GeSc2SeTe3 [Imm2], (001)-plane biaxial strain: -1.2% by SevenNet-l3i5 (machine-learned potential) → volume 27.3 Å³ per atom
Zr2TiPdSi4 [Pm], -1.2% biaxial strain in the (010) plane by PET-OMAD-S (machine-learned potential) → volume 15.8 Å³ per atom
beta-GaN by AM05 → volume 11.3 Å³ per atom; vs observed: GaN (P63mc): volume 11.52 Å³/atom (diffraction)
Pd5InAs [P4/mmm], (001)-plane biaxial strain: -1.5% by PET-MAD-S 1.6 (machine-learned potential) → volume 15.9 Å³ per atom
Ge-III by MACE-MPA-0 (machine-learned potential) → volume 22.0 Å³ per atom; vs observed: volume 20.45 Å³/atom (diffraction)
W5MoN6 [P-6m2] by PBE → volume 10.4 Å³ per atom
ordered Cs0.5Rb0.5H [P4/mmm] by PBEsol → volume 23.8 Å³ per atom
Co3NiSi8 [Cmmm], (001)-plane biaxial strain: -0.5% by GFN1-xTB (tight binding) → volume 13.8 Å³ per atom
WMoN2 [C2/m], -1% uniaxial strain along [010] by PBE → volume 10.1 Å³ per atom
Ga3AlN4 [Cm] by MACE-MPA-0 (machine-learned potential) → volume 11.4 Å³ per atom
TaNbRu5Co [Pmm2] by PBE → volume 14.3 Å³ per atom
Ag2CuSn [P3m1], under 7.5 GPa pressure by r2SCAN → volume 16.8 Å³ per atom